Calculations on Ge2BiGaTe5 (Cm) with r²SCAN yield a calculated density of 5.962 g/cm^3, an average nearest-neighbor distance of 2.719 Å, a cell length a of 13.20 Å, a b-axis lattice constant of 6.094 Å, a c of 9.827 Å and a conventional-cell β of 131.5 °.
With r2SCAN+rVV10, we obtain for K3MgZnBiO6 (C2) (remark: doubtful) a harmonic average of the effective mass of holes over crystal directions of 2.754 m_e.
With r²SCAN, we obtain for MgCu2S2 (R-3m) a mean atomic volume of 15.7 A^3/atom.
With MS-B86bl, we obtain for Cu3WAs2 (P-4m2) (on the lattice of CrCu3As2) a density of states N(E) averaged over approximately E_F ± 0.2 eV of 0.284 states/eV per atom.
With PBEsol, we obtain for GeSi3 (P-6m2) (-3% biaxial strain in the (0001) plane, other dimensions held) a calculated E_g^dir of 1.103 eV.
Calculations on RuCo2Ni2 (R-3m) with MACE-MPA-0 (machine-learned potential) yield a mean atomic volume of 11.8 A^3/atom.
With r²SCAN, we obtain for HgZn3Te4 (Cm) an electron effective mass m* of 0.09 m_e.
Experiment gives NiSi (Pnma) a highest zone-centre phonon of 398 cm⁻¹ (film, Raman scattering at room temperature). With LDA, we obtain for B20 NiSi (P213) (remark: without LO-TO splitting) a highest optical phonon frequency at Γ of 397 cm^-1.
With PBEsol, we obtain for B2Al4P5As (P3m1) a harmonic average of the effective mass of holes over crystal directions of 0.364 m_e, a shear modulus (VRH average) of 53.49 GPa, an aggregate Young's modulus Y (VRH) of 135.1 GPa, an elastic constant C11 of 159.9 GPa and an elastic constant C12 of 52.60 GPa.
Calculations on Au5Pt3 (P4/mmm) with vdW-DF3-opt2 yield a mean atomic volume of 16.6 A^3/atom.
Calculations on BaSrTe2 (R3m) with LDA yield a calculated energy band gap of 1.63 eV.
With PBEsol, we obtain for TaVAl (Imma) a lowest zone-center optical phonon frequency (negative if imaginary) of 109.9 cm^-1, a λ of 0.576 and an electron mean free path λ (300 K) of 2.859 nm.
With HSE06, we obtain for InCuSb (F-43m) a calculated energy band gap of 0.00 eV.
Calculations on Pb4Se2STe (Cm) (+2% uniaxial strain along [001], other dimensions held) with r²SCAN yield a lowest zone-center optical phonon frequency (negative if imaginary) of 22.15 cm^-1.
Calculations on WPt2Cu (P4/mmm) with HSE06 yield a mean atomic volume of 14.4 A^3/atom.
With HISS, we obtain for MnPd2PtO6 (Cmmm) (remark: doubtful: the cell and its end members may not have kept one structure) a MnPt3O6–MnPd3O6 mixing energy (Cmmm endmembers as reference) of 67.61 meV atom⁻¹.
Calculations on LaNiAs (I41md) (on the lattice of LaPtAs) with PBEsol yield a calculated energy band gap of 0.00 eV.
Calculations on HfPd5 (Cmmm) with LDA yield a density of states N(E) averaged over approximately E_F ± 0.2 eV of 0.453 states/eV per atom.
Calculations on ScYPtGa (Amm2) with PET-OMAD-S (machine-learned potential) yield a K_0 of 81 GPa.
With PBEsol, we obtain for GaTaO4 (C2/m) (remark: doubtful) a harmonic average of the effective mass of holes over crystal directions of 2.695 m_e.
With r2SCAN+D4, we obtain for InGa3Te2Se2 (R3m) (remark: without LO-TO splitting) a highest optical phonon frequency at Γ of 290 cm^-1.
Calculations on α-Ta2C (P-3m1) (+0.8% biaxial strain in the (11-20) plane) with MACE-MPA-0 (machine-learned potential) yield a lowest zone-center optical phonon frequency (negative if imaginary) of 108.1 cm^-1.
Calculations on Hf3NbCN2 (I4mm) with AM05 yield a density of states N(E) averaged over approximately E_F ± 0.2 eV of 0.362 states/eV per atom.
With r²SCAN, we obtain for In2Au3P5 (R3m) an elastic constant C33 of 103.6 GPa, an elastic constant C44 of 4.70 GPa, a Voigt-Reuss-Hill Poisson ratio ν_VRH of 0.444, an isotropic aggregate V_P of 3.678 km/s, a transverse acoustic velocity v_T in polycrystalline form of 1.172 km/s and a Debye temperature from elastic constants of 140.1 K.